Computed values

Crystal	Symmetry	Case	Functional	Remark	Result	measured
intermetallic Ir2Cu	#140	in the Al2Cu lattice	r2SCAN+rVV10	-	near-Fermi-level density of states (DOS, window half-width ≈ 0.2 eV) 1.566 states/eV per atom	-
platinum cobalt nickel silicide Pt6CoNiSi8	#8	(001) plane strained biaxially by +3%	PBE	-	near-Fermi-level density of states (DOS, window half-width ≈ 0.4 eV) 0.317 states/eV per atom; elastic strain energy 22.45 meV/atom; half-trace of the in-plane stress tensor (compression negative) 7.804 GPa	-
calcium gallium manganese oxide Ca4Ga2Mn2O11	#123	-	r2SCAN	not the ground state; doubtful: it includes the strain energy of another functional's geometry	E_form -2.49 eV per atom	-
silver strontium nitride AgSrN	#131	-	PET-MAD-S 1.6 (machine-learned potential)	-	lowest optical phonon frequency at Γ (imaginary shown as negative) 37.06 cm^-1	-
θ-aluminum oxide	-	[001] axis strained uniaxially by -2.4%	PBEsol	-	a-axis length 11.95 Å; lattice constant b 2.919 Å; length of lattice vector c 5.502 Å; volumetric mass density 3.626 g cm⁻³; mean NN distance 1.783 Å; minimum first-shell distance around Al 1.748 Å	Al2O3 (C2/m): a = 11.86, c = 5.63 Å (powder, X-ray diffraction, on the paper's own axes); unstrained Al2O3 (θ, C2/m): density = 3600 kg/m³, or 3.6 g/cm³ (approximate value)
Ba2TiRuO6	P4/mmm	-	PBE	-	density of states at the Fermi energy 0.376 states/eV per atom; E − E(Fm-3m) 15.62 meV/atom; Voigt–Reuss–Hill shear modulus 92.88 GPa; Young's modulus (Voigt–Reuss–Hill average) 232.6 GPa; νH 0.252; polycrystalline longitudinal sound velocity 6.492 km/s	-
SnAl3	Cmmm	-	PBEsol	-	E_form 0.14 eV per atom	-
LaThW2B8	Amm2	-1.5% biaxial strain in the (001) plane	LDA	-	near-Fermi-level density of states (DOS, window half-width ≈ 0.4 eV) 0.235 states/eV per atom	-
CuGeO2	#129	under an applied pressure of 2.5 GPa	PBEsol+U	-	mean atomic volume 13.4 Å3/atom	-
tantalum diselenide	-	two-dimensional crystal	PBE	-	a-axis length 3.504 Å; mean NN distance 2.612 Å; out-of-plane distance between the outermost atoms 3.304 Å	-
lead tin titanium oxide Pb2SnTiO6	#25	-	GW (G₀W₀@PBEsol)	-	calculated Eg^dir 3.262 eV	-
Mo2S2SeTe	P3m1	+1.2% biaxial strain in the (0001) plane	PET-OMat-S+D3(BJ) (machine-learned potential)	-	elastic strain energy 3.705 meV/atom; half-trace of the in-plane stress tensor (compression negative) 2.538 GPa	-
auric oxide	#43	-	PET-OMAD-S (machine-learned potential)	-	bulk modulus K 95 GPa	-
potassium zinc arsenide K4ZnAs2	#166	-	HSE06@PBE	-	calculated bandgap 1.39 eV	-
In4N3As	#25	under an applied pressure of 10 GPa	TPSS	-	mean atomic volume 17.1 Å3/atom	-
CSi7	P3m1	-	GFN1-xTB (tight binding)	-	mean atomic volume 19.3 Å3/atom	-
rhombohedral BiFeO3	R3c	+2.25% biaxial strain in the (0001) plane, other dimensions held	r2SCAN	-	maximum site-projected spin moment 3.970 μ_B; elastic strain energy 12.07 meV/atom; half-trace of the in-plane stress tensor (compression negative) 6.897 GPa	unstrained BiFeO3 (rhombohedrally distorted perovskite, R3c): ordered moment = 4.11 μB (single crystal, for Fe)
LaFeNi4	P-6m2	+0.75% biaxial strain in the (0001) plane	MACE-MPA-0 (machine-learned potential)	-	elastic strain energy 0.964 meV/atom; half-trace of the in-plane stress tensor (compression negative) 1.375 GPa	-
tetragonal GeS2	I-42d	-	LDA	-	mean atomic volume 22.0 Å3/atom	volume = 22.88 Å³/atom (diffraction)
titanium molybdenum nitride TiMoN2	#166	under an applied pressure of 6 GPa	PET-OMAD-S (machine-learned potential)	-	mean atomic volume 9.4 Å3/atom	-
Sr2TiSnO6	Pmm2	at 2.5 GPa	PW91	doubtful	harmonic mean of the directional hole effective masses 1.116 m₀	-
GaBO2S	#46	-	PBE+D3(BJ)	-	electron band mass 0.37 m₀	-
lead germanide PbGe9	#44	[100] axis strained uniaxially by -1.5%	PBE	-	longest Pb bond length in the first coordination shell 2.736 Å; mean transverse normal strain 0.373 %	-
CaCdI4	C2/m	-	PET-OMat-S+D3(BJ) (machine-learned potential)	-	bulk modulus K 14 GPa	-